As measured, KSi2P3 (C2/c) has a volume of 22.44 Å³/atom (296 K, diffraction).
Task: estimate the B3LYP result for KSi₂P₃ [C2/c].
Answer: volume per atom 23.6 Å^3/atom

In experiments on Zn2In2S5 (R3m), the volume is 22.00 Å³/atom (diffraction).
Task: estimate the PBE result for Zn₂In₂S₅ [R3m].
Answer: volume per atom 22.8 Å^3/atom

As measured, Ag (Fm-3m) has a volume of 17.05 Å³/atom (293 K, diffraction).
Task: estimate the BEEF-vdW result for Ag.
Answer: volume per atom 18.7 Å^3/atom

Experiment gives Bi2O2(SeO3) (Aem2) a volume of 15.91 Å³/atom (293 K, diffraction).
Task: estimate the r2SCANh result for alpha-Bi2O2(SeO3) [Aem2].
Answer: volume per atom 16.1 Å^3/atom

Measurements on Ni (Fm-3m) find a volume of 10.94 Å³/atom (293 K, diffraction).
Task: estimate the LAK result for Ni.
Answer: volume per atom 11.2 Å^3/atom

As measured, BaSnO3 (Pm-3m) has a volume of 13.87 Å³/atom (diffraction).
Task: estimate the HSEsol result for cubic perovskite BaSnO₃.
Answer: volume per atom 13.7 Å^3/atom

Experimentally, La2Zr2O7 (Fd-3m) has a volume of 14.26 Å³/atom (diffraction).
Q: What does optB86b-vdW give for La2Zr2O7 [Fd-3m]?
A: The volume per atom is 14.3 Å^3/atom.

When C (Fd-3m) is measured, the volume is 5.67 Å³/atom (293 K, diffraction).
Q: What does PBE give for cubic diamond (C)?
A: The volume per atom is 5.7 Å^3/atom.

Experiment gives Rb2AgVS4 (Fddd) a volume of 28.16 Å³/atom (diffraction).
Q: What does rVV10 give for Rb₂AgVS₄ [Fddd]?
A: The volume per atom is 27.8 Å^3/atom.

As measured, Y (P63/mmc) has a volume of 33.18 Å³/atom (diffraction).
Q: What does vdW-DF-cx give for hexagonal close-packed Y?
A: The volume per atom is 31.5 Å^3/atom.

Q: What does LAK give for W₅B₂₁ [P6₃/m]?
A: The volume per atom is 8.6 Å^3/atom.

Experiment gives LiIn (Fd-3m) a volume of 19.53 Å³/atom (diffraction).
Task: estimate the rVV10 result for NaTl-type LiIn.
Answer: volume per atom 20.9 Å^3/atom

Q: What does BLYP give for Na2Be4(B2O5)(BO3)2 [P1]?
A: The volume per atom is 10.1 Å^3/atom.

In experiments on LiV3O8 (P21/m), the volume is 11.48 Å³/atom (diffraction).
Task: estimate the LAK result for LiV3O8 [P21/m].
Answer: volume per atom 11.3 Å^3/atom

When Cs2CdGe3Se8 (P212121) is measured, the volume is 31.10 Å³/atom (293 K, diffraction).
Task: estimate the revPBE+D3 result for Cs₂CdGe₃Se₈ [P2₁2₁2₁].
Answer: volume per atom 30.3 Å^3/atom

Experimentally, InAs (F-43m) has a volume of 27.79 Å³/atom (diffraction).
Task: estimate the optB86b-vdW result for zinc-blende InAs [F-43m].
Answer: volume per atom 28.8 Å^3/atom